{"compound": "hafnium(III) nitride", "space_group": "P6_3/mmc, #194", "method": "PBE", "remark": "without LO-TO splitting", "top optical phonon [cm⁻¹]": 644}
{"compound": "Al2IrNb", "space_group": "I-4m2, #119", "method": "MACE-MPA-0 (machine-learned potential)", "remark": "without LO-TO splitting", "top optical phonon [cm⁻¹]": 316}
{"compound": "GeSi3", "space_group": "P-4m2", "system": "-4.5% biaxial strain in the (001) plane, other dimensions held", "method": "Tersoff (force field)", "remark": "without LO-TO splitting", "top optical phonon [cm⁻¹]": 585, "observed": "Si0.75Ge0.25 (diamond-type random alloy, Fd-3m): highest zone-centre phonon 502 cm⁻¹ (film, 300 K, Raman scattering)"}
{"compound": "CdMgNF", "space_group": "P3m1, #156", "system": "P = 3 GPa", "method": "MACE-MPA-0 (machine-learned potential)", "remark": "without LO-TO splitting", "top optical phonon [cm⁻¹]": 549}
{"compound": "Nb4TaN5", "space_group": "Cm, #8", "method": "PET-MAD-S 1.6 (machine-learned potential)", "remark": "without LO-TO splitting", "top optical phonon [cm⁻¹]": 619}
{"compound": "marcasite iron disulphide", "system": "(001) biaxial strain, ε = +2%", "method": "PBE", "remark": "without LO-TO splitting", "top optical phonon [cm⁻¹]": 429, "observed": "unstrained FeS2 (Pnnm): highest zone-centre phonon 455 cm⁻¹ (Raman scattering)"}
{"compound": "Ag3LiI4", "space_group": "C2/m, #12", "method": "PBE", "remark": "without LO-TO splitting", "top optical phonon [cm⁻¹]": 200}
{"compound": "delafossite CuInO2", "space_group": "R-3m", "method": "PBEsol+D3", "remark": "without LO-TO splitting", "top optical phonon [cm⁻¹]": 659, "observed": "highest zone-centre phonon 678 cm⁻¹ (3-layer polytype, powder, Raman)"}
{"compound": "PbNi4V4Si3", "space_group": "P-43m, #215", "method": "MACE-MPA-0 (machine-learned potential)", "remark": "without LO-TO splitting", "top optical phonon [cm⁻¹]": 322}
{"compound": "AgZnPt2", "space_group": "P4/mmm, #123", "method": "PBEsol", "remark": "without LO-TO splitting", "top optical phonon [cm⁻¹]": 211}
{"compound": "Ba6LiNaN2", "space_group": "P-6m2, #187", "method": "MACE-MPA-0 (machine-learned potential)", "remark": "without LO-TO splitting", "top optical phonon [cm⁻¹]": 295}
{"compound": "InTe", "space_group": "P63/mmc", "system": "-0.75% uniaxial strain along [11-20]", "method": "r2SCAN+rVV10", "remark": "without LO-TO splitting", "top optical phonon [cm⁻¹]": 207}
{"compound": "AlAuF4", "space_group": "Cmmm, #65", "method": "PBE+D3(BJ)", "remark": "without LO-TO splitting", "top optical phonon [cm⁻¹]": 615}
{"compound": "BiSbTe3", "system": "free-standing 2D crystal", "method": "PBE", "remark": "without LO-TO splitting", "top optical phonon [cm⁻¹]": 157}
{"compound": "gallium monoselenide", "system": "free-standing 2D crystal, uniaxial strain εyy = +3%, y in-plane and ⊥ shortest lattice vector", "method": "PBE", "remark": "without LO-TO splitting", "top optical phonon [cm⁻¹]": 289}
{"compound": "AgCrTe2", "space_group": "R3m", "method": "LDA", "remark": "without LO-TO splitting", "top optical phonon [cm⁻¹]": 226}